GeSiO₄ [C222₁], (010) plane strained biaxially by +1%, remaining dimensions unchanged
functional: DFT-PBEsol
remark: without LO-TO splitting
top zone-centre optical mode: 1093 cm^-1

wurtzite CuCl, +1% uniaxial strain parallel to [11̄00]
functional: GFN1-xTB (tight binding)
remark: without LO-TO splitting
top zone-centre optical mode: 255 cm^-1
experiment: unstrained CuCl (F-43m): highest zone-centre phonon = 173 cm⁻¹ (single crystal, 80 K, Raman)

TiNbRu₂ [Fm3̄m]
functional: DFT-r2SCAN
remark: without LO-TO splitting
top zone-centre optical mode: 217 cm^-1

IrNi₃Si₈ [P4/mmm]
functional: MACE-MPA-0 (machine-learned potential)
remark: without LO-TO splitting
top zone-centre optical mode: 338 cm^-1

InGaSb₂ [P3m1]
functional: PET-OMat-S (machine-learned potential)
remark: without LO-TO splitting
top zone-centre optical mode: 189 cm^-1

inverse Heusler Mn₂CoAl [F4̄3m], (001) in-plane biaxial strain of +1.6%
functional: MACE-MPA-0 (machine-learned potential)
remark: without LO-TO splitting
top zone-centre optical mode: 271 cm^-1

half-Heusler TiCoSb, (111) in-plane biaxial strain of -1.2%
functional: DFT-PBE
remark: without LO-TO splitting
top zone-centre optical mode: 261 cm^-1
experiment: unstrained TiCoSb (half-Heusler, F-43m): highest zone-centre phonon = 264 cm⁻¹ (300 K, Raman spectroscopy)

NbOI₂ [C2], [001] axis strained by -3%, remaining dimensions unchanged
functional: PBE+D3(BJ)
remark: without LO-TO splitting
top zone-centre optical mode: 430 cm^-1
experiment: unstrained NbOI2 (C2): highest zone-centre phonon = 612 cm⁻¹ (Raman)

Ba₂Hf₂P₃Br₃ [P6̄m2]
functional: PET-MAD-S 1.6 (machine-learned potential)
remark: without LO-TO splitting
top zone-centre optical mode: 353 cm^-1

alpha-Ta2C [P-3m1], +2% biaxial strain in the (0001) plane, other dimensions held
functional: SevenNet-0 (machine-learned potential)
remark: without LO-TO splitting
top zone-centre optical mode: 538 cm^-1

Re₂AlB₂ [Cmmm]
functional: SevenNet-l3i5 (machine-learned potential)
remark: without LO-TO splitting
top zone-centre optical mode: 587 cm^-1

In₃PAs₂ [P6₃mc]
functional: GFN1-xTB (tight binding)
remark: without LO-TO splitting
top zone-centre optical mode: 340 cm^-1